Simulation summary

DFT (PBEsol) predicts that the chalcopyrite InLiTe2 (110) surface (4.6 Å thick layer) has an electron affinity of 3.91 eV.
LAK predicts that a neutral vacant carbon site (site 5 of 5) in ordered W0.8Mo0.2C (space group Cm) (30-atom supercell) has a density of states within about 0.4 eV of the Fermi level of 0.214 states/eV per atom.
DFT (PBEsol) predicts that TiYGe (space group P4/nmm) has a volume of 20.3 Å³ per atom. Measurements on TiYGe (P4/nmm) find a volume of 20.85 Å³/atom (diffraction).
DFT (PBE) predicts that the (001) surface of Ni3Al4 (space group C2/m) (9.1 Å film) has a surface energy of 1.40 J/m².
DFT (r2SCAN) gives an antimony-on-selenium substitution in ordered CdSe0.25Te0.75 (space group Pmm2) (on 1 of 4 sublattice sites) a substitution energy of 2.10 eV.
DFT (PBE) predicts that a neutral S vacancy in 2H-TaS2 (space group P63/mmc) (24-atom cell) (remark: doubtful) has a density of states within about 0.4 eV of the Fermi level of 0.492 states/eV per atom.
DFT (PBEsol) predicts that a sulfur-on-nitrogen substitution (next to 2 Ge and 1 Si) in GeSiN2O (space group P2_1) (x_S = 25%) has a lattice constant a of 5.460 Å, a lattice constant b of 5.060 Å, a lattice constant c of 5.856 Å, a mean distance from the doped site to its 3 nearest neighbours of 2.310 Å and a change in volume per atom of 16.00 %.
PBE+D3(BJ) gives a nanosheet of BiSb3Se4Te2 (space group Pm) (1 monolayer) (remark: doubtful) a hole mass (harmonic mean over directions) of 0.637 m_e.
DFT (PBE) gives SnTl2Hf4 (space group Cmmm) a density of states within about 0.4 eV of the Fermi level of 0.440 states/eV per atom.
DFT (PBEsol) gives an indium-on-cadmium substitution in ordered Mg0.5Cd0.5SnP2 (space group I-4) (on 1 of 4 sublattice sites) a substitution energy of 0.56 eV.
DFT (PBEsol) predicts that neutral interstitial aluminum in AlGaInSb3 (space group Imm2) (30-atom supercell at +2% (100) epitaxial strain, {100} in tetragonal indexing) has a calculated widest gap near the Fermi level of 0.260 eV and a calculated gap between filled and empty levels of 0.000 eV.
DFT (r2SCAN) predicts that a nanosheet of orthorhombic GeS (space group Pnma) (2 layers thick) has a calculated band gap of 1.69 eV. In the lab, GeS (Pnma) shows a band gap of 1.6 eV (nanostructure, 60 layers, absorption edge).